Computed values

* tetragonal Cd3SnSe4 (space group I-42m, No. 121), +1% uniaxial deformation along [100]: DFT-HSE06 computed direct band gap 2.146 eV, energy relative to the unstrained structure 0.186 meV/atom, axial stress under uniaxial loading (tensile positive) 0.195 GPa
* monoclinic GaAl3N4 (space group Pm, No. 6): DFT-PBEsol computed direct band gap 3.469 eV; vs experiment: Al0.75Ga0.25N (alloy, wurtzite, P63mc): band gap = 5.25 eV (film, 300 K, deep-UV photoluminescence)